DFT results

According to r²SCAN+rVV10, orthorhombic LiCaN in Pnma has a mean atomic volume of 12.1 Å3/atom.
At the r²SCAN+rVV10 level, tyrrellite (CuCo2Se4) shows a mean atomic volume of 17.4 Å3/atom.
At the r²SCAN+rVV10 level, orthorhombic NiS3 in Pnnm shows a mean atomic volume of 16.4 Å3/atom.
At the r2SCAN level, rhombohedral Li3FeZrN3 in R3m shows a mean atomic volume of 9.9 Å3/atom.
According to HSE06, Li2CuN in Cmcm has a mean atomic volume of 10.6 Å3/atom.
According to PBE, RbSn in C2/c has a mean atomic volume of 45.6 Å3/atom. When RbSn (I41/acd) is measured, the volume is 41.50 Å³/atom (295 K, diffraction).
According to r2SCAN, tetragonal Sr2CoAl2O7 in P-421m has a mean atomic volume of 14.1 Å3/atom.
According to r²SCAN+rVV10, tetragonal ordered Hg0.2Zn0.8S in I-4 has a mean atomic volume of 20.4 Å3/atom.